| formula | space group | case | theory | remark | result | observed |
|---|---|---|---|---|---|---|
| BaSr2Mn2O6 | I4/mmm, #139 | - | PBE+U | - | a 3.922 angstrom; unit-cell parameter c 21.20 angstrom | - |
| HfZr2SiO8 | P-42m | at 7.5 GPa | DFT (PBEsol) | - | a 4.951 angstrom; unit-cell parameter c 4.945 angstrom; crystal density 7.082 g/cm3; mean NN distance 1.883 angstrom; average distance from the Si site to its 4 nearest neighbors 1.675 angstrom | - |
| KCr2F7 | Cmmm | - | PBE+U | - | a 6.281 angstrom; b lattice parameter 11.15 angstrom; unit-cell parameter c 3.895 angstrom | - |
| Ti5Nb | Pmm2, #25 | -3% biaxial strain parallel to (001) | DFT (PBEsol) | - | a 2.693 angstrom; b lattice parameter 4.423 angstrom; unit-cell parameter c 8.108 angstrom; crystal density 5.712 g/cm3; mean NN distance 2.621 angstrom; minimum first-shell coordination distance d_min of Ti 2.568 angstrom | - |
| TaVN2 | P-6, #174 | - | DFT (PBE) | - | a 5.090 angstrom; unit-cell parameter c 5.685 angstrom; crystal density 10.15 g/cm3; mean NN distance 1.993 angstrom; minimum first-shell coordination distance d_min of V 1.920 angstrom; first-shell V bond distance (max.) 2.114 angstrom | - |
| MnZnS2 | Cm, #8 | -0.5% biaxial strain parallel to (001) | DFT (PBE) | - | a 6.592 angstrom; b lattice parameter 3.862 angstrom; unit-cell parameter c 6.791 angstrom; crystal density 3.743 g/cm3; mean NN distance 2.344 angstrom; minimum first-shell coordination distance d_min of Mn 2.337 angstrom | - |
| Mn3Co20C6 | Fm-3m, #225 | - | DFT (PBE) | - | a 10.33 angstrom | - |
| Pb2CuWO6 | I4/m, #87 | +3% uniaxial deformation along [001] | DFT (PBEsol) | - | a 5.293 angstrom; unit-cell parameter c 9.142 angstrom; crystal density 9.825 g/cm3; mean NN distance 2.077 angstrom; minimum first-shell coordination distance d_min of Cu 1.930 angstrom; first-shell Cu bond distance (max.) 1.930 angstrom | - |
| HfZr2Ti2N5 | R3m | -1.5% biaxial strain in the (0001) plane | DFT (PBEsol) | - | a 3.073 angstrom; unit-cell parameter c 38.66 angstrom; crystal density 8.302 g/cm3; mean NN distance 2.177 angstrom; minimum first-shell coordination distance d_min of N 2.125 angstrom; first-shell N bond distance (max.) 2.267 angstrom | - |
| α-GeSe | Pnma | +0.75% uniaxial strain along [001] | r2SCAN+rVV10 | - | a 10.99 angstrom; b lattice parameter 3.792 angstrom; unit-cell parameter c 4.569 angstrom; crystal density 5.287 g/cm3; mean NN distance 2.557 angstrom; minimum first-shell coordination distance d_min of Se 2.557 angstrom | GeSe (orthorhombic alpha-GeSe, Pnma): a = 10.833, b = 3.836, c = 4.395 Å (single crystal, 250.7 K, Pnma setting, single-crystal XRD, on the paper's own axes); unstrained GeSe (Pnma): density 5.6 g/cm³ |
| MgCdZn2O4 | Pm | -1% uniaxial strain along [001] | DFT (LDA) | - | a 5.309 angstrom; b lattice parameter 3.287 angstrom; unit-cell parameter c 11.37 angstrom; crystal density 5.547 g/cm3; mean NN distance 1.969 angstrom; minimum first-shell coordination distance d_min of Cd 2.131 angstrom | - |
| Sn2ZnO3 | C2/m, #12 | +3% biaxial strain parallel to (001) | DFT (r2SCAN) | - | a 9.787 angstrom; b lattice parameter 5.546 angstrom; unit-cell parameter c 8.215 angstrom; crystal density 5.655 g/cm3; mean NN distance 2.110 angstrom; minimum first-shell coordination distance d_min of Sn 2.183 angstrom | - |
| ZnIn2O4 | Pnma | +2.4% uniaxial strain along [100] | DFT (PBEsol) | - | a 10.67 angstrom; b lattice parameter 3.268 angstrom; unit-cell parameter c 10.37 angstrom; crystal density 6.593 g/cm3; mean NN distance 2.013 angstrom; minimum first-shell coordination distance d_min of O 1.861 angstrom | - |
| Ta6NbC7 | R-3m, #166 | - | DFT (r2SCAN) | - | a 3.161 angstrom; unit-cell parameter c 54.19 angstrom; crystal density 13.42 g/cm3; mean NN distance 2.231 angstrom; minimum first-shell coordination distance d_min of C 2.221 angstrom; first-shell C bond distance (max.) 2.248 angstrom | - |
| MoReS2Te2 | - | sheet, -1.2% uniaxial strain along a shortest lattice vector | DFT (PBEsol) | - | a 3.202 angstrom; b lattice parameter 5.747 angstrom; mean NN distance 2.483 angstrom; vertical distance between the top and bottom atoms 3.634 angstrom; minimum first-shell coordination distance d_min of Mo 2.388 angstrom; first-shell Mo bond distance (max.) 2.477 angstrom | - |
| CeC3O6H3 | R3m, #160 | +2% biaxial strain parallel to (0001) | DFT (PBEsol) | - | a 10.86 angstrom; unit-cell parameter c 3.981 angstrom; crystal density 3.369 g/cm3; mean NN distance 1.294 angstrom; minimum first-shell coordination distance d_min of C 1.113 angstrom; first-shell C bond distance (max.) 1.113 angstrom | unstrained CeC3O6H3 (R3m): a = 10.706, c = 4.12 Å (296 K, diffraction) |
| NbVW2 | P2/m | - | DFT (PBE) | - | a 5.246 angstrom; b lattice parameter 4.477 angstrom; unit-cell parameter c 5.494 angstrom; crystal density 13.36 g/cm3; mean NN distance 2.715 angstrom; cell angle beta (conventional cell) 99.67 degrees | - |
| fcc Ca | Fm-3m | - | DFT (PBE) | - | a 5.525 angstrom; crystal density 1.578 g/cm3; mean NN distance 3.907 angstrom; minimum first-shell coordination distance d_min of Ca 3.907 angstrom; first-shell Ca bond distance (max.) 3.907 angstrom | a = 5.588 Å (299 K, diffraction), density 1.53 g/cm³ (298 K, from structural data) |
| YScGaN3 | Cm, #8 | - | DFT (PBEsol) | - | a 14.18 angstrom; b lattice parameter 3.225 angstrom; unit-cell parameter c 6.407 angstrom; crystal density 5.738 g/cm3; mean NN distance 2.149 angstrom; cell angle beta (conventional cell) 104.0 degrees | - |
| Cs2ZnBr4 | Pnma | +1.5% uniaxial strain along [010] | DFT (r2SCAN) | - | a 10.26 angstrom; b lattice parameter 7.865 angstrom; unit-cell parameter c 13.49 angstrom; crystal density 3.970 g/cm3; mean NN distance 2.777 angstrom; minimum first-shell coordination distance d_min of Zn 2.408 angstrom | Cs2ZnBr4 (Pnma): a = 10.196, b = 7.77, c = 13.517 Å (diffraction, on the paper's own axes) |
| Ti2Ru4PtAl3 | R3m | -3% uniaxial strain along [0001] | DFT (r2SCAN) | - | a 4.320 angstrom; unit-cell parameter c 25.41 angstrom; crystal density 9.413 g/cm3; mean NN distance 2.515 angstrom; minimum first-shell coordination distance d_min of Ru 2.456 angstrom; first-shell Ru bond distance (max.) 3.037 angstrom | - |
| SiIn | I-4m2, #119 | - | DFT (PBEsol) | - | a 5.319 angstrom; unit-cell parameter c 2.917 angstrom; crystal density 5.752 g/cm3; mean NN distance 2.758 angstrom; minimum first-shell coordination distance d_min of Si 2.758 angstrom; first-shell Si bond distance (max.) 2.917 angstrom | - |
| Pt4PbBi2Sb | Pmm2, #25 | +1.5% biaxial strain parallel to (001) | DFT (PBE) | - | a 4.430 angstrom; b lattice parameter 5.650 angstrom; unit-cell parameter c 7.438 angstrom; crystal density 13.62 g/cm3; mean NN distance 2.831 angstrom; minimum first-shell coordination distance d_min of Pb 2.916 angstrom | - |
| alpha-LiAlO2 | R-3m | - | DFT (PBE) | - | a 2.825 angstrom; unit-cell parameter c 14.34 angstrom; crystal density 3.314 g/cm3; mean NN distance 1.977 angstrom | a = 2.799, c = 14.18 Å, density 3.4 g/cm³ (α, theoretical density) |
| h-BN | P63/mmc | at 1.5 GPa | r2SCAN+rVV10 | - | a 2.498 angstrom; unit-cell parameter c 6.335 angstrom; crystal density 2.408 g/cm3; mean NN distance 1.442 angstrom; minimum first-shell coordination distance d_min of N 1.442 angstrom; first-shell N bond distance (max.) 1.442 angstrom | BN (hexagonal, P63/mmc) at ambient pressure: a = 2.5, c = 6.65 Å, density 2.255 g/cm³ (293 K) |
| ordered PbS0.5Se0.5 | R3m, #160 | - | DFT (PBE) | doubtful | a 4.265 angstrom; unit-cell parameter c 28.36 angstrom | - |
| Pt2Ni6GeSi7 | Pm | - | DFT (PBE) | - | a 5.319 angstrom; b lattice parameter 3.433 angstrom; unit-cell parameter c 11.59 angstrom; crystal density 7.938 g/cm3; mean NN distance 2.327 angstrom; cell angle beta (conventional cell) 90.28 degrees | - |
| InGaO3 | C2/m, #12 | - | DFT (r2SCAN) | - | a 11.26 angstrom; b lattice parameter 3.146 angstrom; unit-cell parameter c 6.756 angstrom; crystal density 6.663 g/cm3; mean NN distance 1.974 angstrom; cell angle beta (conventional cell) 104.4 degrees | - |
| cubic CoSe2 | Pa-3 | - | DFT (PBEsol) | - | a 5.736 angstrom; crystal density 7.635 g/cm3; mean NN distance 2.371 angstrom; minimum first-shell coordination distance d_min of Se 2.371 angstrom; first-shell Se bond distance (max.) 2.563 angstrom | a = 5.859 Å, density 7.1618 g/cm³ (300 K) |
| TiSn2S3Se3 | - | sheet | DFT (r2SCAN) | - | a 6.422 angstrom; mean NN distance 2.532 angstrom; vertical distance between the top and bottom atoms 2.945 angstrom; minimum first-shell coordination distance d_min of S 2.397 angstrom; first-shell S bond distance (max.) 2.623 angstrom | - |
| AlTaO4 | Cmc21, #36 | +0.75% biaxial strain parallel to (001) | DFT (PBEsol) | - | a 3.652 angstrom; b lattice parameter 16.07 angstrom; unit-cell parameter c 4.885 angstrom; crystal density 6.302 g/cm3; mean NN distance 1.844 angstrom; minimum first-shell coordination distance d_min of Al 1.804 angstrom | unstrained AlTaO4 (alumotantite, Pbcn): density 7.47 g/cm³ |
| SrBiSbO6 | P312, #149 | external pressure of 5 GPa | DFT (PBEsol) | - | a 5.404 angstrom; unit-cell parameter c 5.143 angstrom; crystal density 6.568 g/cm3; mean NN distance 2.063 angstrom; minimum first-shell coordination distance d_min of Bi 2.101 angstrom; first-shell Bi bond distance (max.) 2.101 angstrom | - |